ScGa6AlN8 (P-42m) / GFN1-xTB (tight binding) / cell volume per atom: 12.4 Å³/atom
Ti$_{5}$Ir (P4/mmm, #123) / DFT (PBEsol) / cell volume per atom: 15.9 Å³/atom
Cu$_{2}$InGaSe$_{4}$ (I$\bar{4}$, #82) / PET-MAD-S 1.6 (machine-learned potential) / cell volume per atom: 25.0 Å³/atom
HfSnS$_{2}$Te$_{2}$ (P3m1, #156), +2% [11$\bar{2}$0] uniaxial strain / r²SCAN+D3(BJ) / cell volume per atom: 27.6 Å³/atom
α-B$_{6}$O, at p = 6 GPa / DFT (PBEsol) / cell volume per atom: 7.1 Å³/atom; vs lab value: B6O (R-3m) at ambient pressure: volume = 7.34 Å³/atom (diffraction)
Mg$_{4}$RhCu (P4/mmm, #123) / r²SCAN+SOC / cell volume per atom: 17.1 Å³/atom
CaLaCdCu (F$\bar{4}$3m, #216) / r2SCAN meta-GGA / cell volume per atom: 26.3 Å³/atom
Mg4CuGa (I422), +3% biaxial strain in the (100) plane / MS-B86bl / cell volume per atom: 19.7 Å³/atom